Rh5W3 (Amm2) | r²SCAN | cell length a: 4.389 Å | unit-cell edge length b: 5.466 Å | lattice constant c: 9.568 Å
VTa2O6 (P42/mnm), Cl replacing O (site 2 of 2), site fraction 1/24 | r²SCAN (remark: not the ground state) | cell length a: 4.824 Å | lattice constant c: 9.144 Å | mean distance between the dopant and its 3 nearest neighbours: 2.400 Å | change in average atomic volume: 2.530 %
Cu9Co4Ru (P-6m2), Rh replacing Co (site 1 of 2), 8.33% Rh doping | GGA-PBEsol | cell length a: 2.510 Å | lattice constant c: 29.27 Å | mean distance between the dopant and its 12 nearest neighbours: 2.539 Å | change in average atomic volume: 0.836 %
MoWS3Te (R3m), Sb replacing Te, site fraction 1/4 | r2SCAN+D3(BJ) | cell length a: 3.247 Å | lattice constant c: 38.22 Å | mean distance between the dopant and its 3 nearest neighbours: 2.775 Å | change in average atomic volume: -0.744 %
chalcopyrite zinc silicon phosphide, Rh replacing Si, 12.5% Rh doping | r²SCAN | cell length a: 5.380 Å | lattice constant c: 10.43 Å | mean distance between the dopant and its 4 nearest neighbours: 2.263 Å | change in average atomic volume: 0.054 %
PtZr2Si2 (Immm) | r²SCAN | cell length a: 3.797 Å | unit-cell edge length b: 5.393 Å | lattice constant c: 8.267 Å | mass density: 8.509 g/cm3 | average distance from each atom to its closest neighbor: 2.551 Å | mean Pt–neighbor distance (4 nearest neighbors): 2.430 Å
Ba2MgAu3Zn4 (P-4m2) | GGA-PBEsol | cell length a: 4.427 Å | lattice constant c: 11.37 Å
Al2FeSc (P4/mmm) | GGA-PBEsol | cell length a: 2.931 Å | lattice constant c: 6.953 Å
TiOsRuSi (F-43m), Nb substituting for Ti, 25% Nb | r²SCAN | cell length a: 6.017 Å | mean distance between the dopant and its 8 nearest neighbours: 2.624 Å | change in average atomic volume: 1.435 %
molybdic oxide-II (P21/m), Si replacing Mo, site fraction 1/8 | r2SCAN+rVV10 | cell length a: 3.824 Å | unit-cell edge length b: 3.660 Å | lattice constant c: 7.104 Å | mean distance between the dopant and its 4 nearest neighbours: 1.768 Å | change in average atomic volume: -1.931 %
ZnSiO3 (zinc metasilicate) (Ibam), vanadium replacing Zn, site fraction 1/8 | GGA-PBEsol | cell length a: 9.377 Å | unit-cell edge length b: 10.81 Å | lattice constant c: 5.524 Å | mean distance between the dopant and its 4 nearest neighbours: 1.984 Å | change in average atomic volume: 0.052 %
In5Ga2P4As3 (Cm) | r²SCAN | cell length a: 7.179 Å | unit-cell edge length b: 4.145 Å | lattice constant c: 23.95 Å
ZnO (F-43m), Pb substituting for Zn, 3.7% Pb | HSE | cell length a: 4.604 Å | mean distance between the dopant and its 4 nearest neighbours: 2.278 Å | change in average atomic volume: 2.264 %
SrCuO2 (Cmcm), Pd substituting for Cu, 1 in 8 | r²SCAN | cell length a: 3.597 Å | unit-cell edge length b: 16.24 Å | lattice constant c: 3.934 Å | mean distance between the dopant and its 4 nearest neighbours: 2.025 Å | change in average atomic volume: 0.806 %
TiSr2O3F2 (P4/nmm), vanadium replacing Ti, 25% V doping | HSE | cell length a: 3.773 Å | lattice constant c: 15.67 Å | mean distance between the dopant and its 5 nearest neighbours: 1.886 Å | change in average atomic volume: -0.733 %
Cu4Pd3 (R-3), Zn replacing Pd, 8.33% Zn doping | GGA-PBEsol | cell length a: 11.00 Å | lattice constant c: 5.097 Å | mean distance between the dopant and its 14 nearest neighbours: 2.704 Å | change in average atomic volume: -0.446 %
CsIrS2 (P63/mmc), As substituting for S, 1 in 16 | r²SCAN | cell length a: 3.775 Å | lattice constant c: 14.63 Å | mean distance between the dopant and its 3 nearest neighbours: 2.430 Å | change in average atomic volume: 0.958 %
ZrSiO4 (I41/amd), Au substituting for Zr, 1 in 6 | r²SCAN | cell length a: 6.645 Å | lattice constant c: 6.018 Å | mean distance between the dopant and its 8 nearest neighbours: 2.300 Å | change in average atomic volume: 1.136 %
Zr4Hf3N7 (R3), O replacing N (site 2 of 3), site fraction 1/14 | r²SCAN | cell length a: 8.530 Å | lattice constant c: 7.920 Å | mean distance between the dopant and its 6 nearest neighbours: 2.363 Å | change in average atomic volume: 0.125 %
Y8Ge5Sn (I-4) | r²SCAN | cell length a: 8.948 Å | lattice constant c: 8.887 Å
MgCaSr14 (P4/mmm) | r²SCAN | cell length a: 8.536 Å | lattice constant c: 11.67 Å
Al2Ru3Mo (P4/mmm), Zn replacing Al, site fraction 1/8 | r²SCAN | cell length a: 3.008 Å | lattice constant c: 9.132 Å | mean distance between the dopant and its 14 nearest neighbours: 2.780 Å | change in average atomic volume: 0.160 %
CrTa2Se4Te2 (P3m1), In replacing Ta (site 1 of 2), site fraction 1/8 | rVV10 | cell length a: 3.586 Å | lattice constant c: 20.38 Å | mean distance between the dopant and its 6 nearest neighbours: 2.848 Å
Ga2InAu2 (P63/mmc) | r²SCAN | cell length a: 4.219 Å | lattice constant c: 13.08 Å [observed: a = 4.21, c = 12.986 Å (single crystal, 293 K, single-crystal X-ray diffraction)]
wurtzite CdSe (P63mc), Ge substituting for Cd, 1 in 18 | r²SCAN | cell length a: 4.344 Å | lattice constant c: 7.101 Å | mean distance between the dopant and its 4 nearest neighbours: 2.708 Å | change in average atomic volume: 0.528 %
In3Ga4PAs6 (Cm), Ge substituting for As (site 5 of 6), 5.56% Ge | r²SCAN | cell length a: 18.06 Å | unit-cell edge length b: 4.098 Å | lattice constant c: 10.09 Å | change in average atomic volume: -0.051 %
calcium metagermanate perovskite (Pnma), K replacing Ca, 25% K doping | r²SCAN | cell length a: 5.312 Å | unit-cell edge length b: 7.467 Å | lattice constant c: 5.312 Å | mean distance between the dopant and its 8 nearest neighbours: 2.638 Å | change in average atomic volume: 1.725 %
Sc4GeTeSe2 (P2/m) | r²SCAN | cell length a: 6.828 Å | unit-cell edge length b: 3.940 Å | lattice constant c: 6.925 Å
Rb2PdF2Cl2 (Pmm2) | r²SCAN | cell length a: 3.926 Å | unit-cell edge length b: 6.781 Å | lattice constant c: 6.774 Å
AlZnAgSe3 (P1) | HSE | cell length a: 13.60 Å | unit-cell edge length b: 4.012 Å | lattice constant c: 5.939 Å | mass density: 4.980 g/cm3 | average distance from each atom to its closest neighbor: 2.436 Å | mean Al–neighbor distance (4 nearest neighbors): 2.414 Å
kesterite-type CZGS, Pb replacing Zn, site fraction 1/5 | r²SCAN | cell length a: 5.338 Å | lattice constant c: 10.73 Å | mean distance between the dopant and its 4 nearest neighbours: 2.758 Å | change in average atomic volume: 3.127 %
Sr3SeTe2 (C2/m), S replacing Se, site fraction 1/5 | r²SCAN | cell length a: 8.035 Å | unit-cell edge length b: 13.93 Å | lattice constant c: 4.616 Å | mean distance between the dopant and its 6 nearest neighbours: 3.156 Å | change in average atomic volume: -0.632 %